We ran LAK on Ca2K2AsSb in P4mm and found that its formation energy is -0.9 eV/atom.
When Al2LuLaO6 in P4/mmm (pressure: 4 GPa) is calculated with PBE, the lattice constant a is 5.270 Å, the lattice constant c is 3.709 Å, the density is 7.479 g/cm³, the mean distance to the nearest neighbour is 2.010 Å, the shortest distance from La to its first shell of neighbours is 2.635 Å and the longest distance from La to its first shell of neighbours is 2.664 Å.
When Fe2PBi in P-6m2 is calculated with CHGNet 0.3.0 (machine-learned potential), the volume is 16 Å³/atom.
When Cu3AgTi4 in Amm2 is calculated with PBE, the volume is 15 Å³/atom.
When an ultrathin sheet of ZnCl2 (in the unit cell of NiCl2) is calculated with HSEsol, the ionization potential is 8.5 eV.
We ran HSE06@PBE on alpha-Si3N4 ((10-10) biaxial strain, ε = -1.6%) and found that its theoretical smallest direct gap is 5.988 eV. Experiment gives unstrained Si3N4 (P31c) an optical gap of 5.6 eV (powder, diffuse reflectance edge).
When InAgRb2Cl6 double perovskite (in the unit cell of Cs2AgInCl6) is calculated with revPBE+D3(BJ), the theoretical band gap is 1.0 eV.
When InZnAlO4 in R3m is calculated with PBEsol (remark: doubtful; without LO-TO splitting), the highest zone-center phonon is 708 cm-1.
We ran PBEsol on w-BN in P63mc ((10-10) biaxial strain, ε = +1%) and found that its static dielectric constant is 7. As measured, unstrained BN (phase not stated) has a static permittivity of 7.1.
When HgZnS2 in Cm is calculated with r2SCAN, the volume is 23 Å³/atom.
When V2ZrN3 in I4/mmm is calculated with optB88-vdW, the density of states within about 0.2 eV of the Fermi level is 0.686 states/eV per atom.
We ran LDA on VZrN2 in P4/mmm (remark: doubtful) and found that its spin polarisation near the Fermi level is 14.12 % and its largest spin moment on one atom is 0.298 μB.
When MoWTe4 in P21/m (shear strain of +1.5% between the [010] and [001] directions) is calculated with PBE+D3(BJ), the density of states within about 0.4 eV of the Fermi level is 0.334 states/eV per atom, the energy relative to the unstrained cell is 0.724 meV/atom and the shear stress is 0.632 GPa.
We ran PBE on SnSi3 in P-4m2 ((001) biaxial strain, ε = -1.5%) and found that its volume is 23 Å³/atom.
We ran PBE on a sheet of SnSSe (+2.25% uniaxial strain in its plane, at right angles to a shortest lattice vector, other dimensions held) and found that its electron affinity is 5.4 eV.
When MgCaAsCl in Pmm2 is calculated with PBE+SOC, the formation energy is -1.3 eV/atom.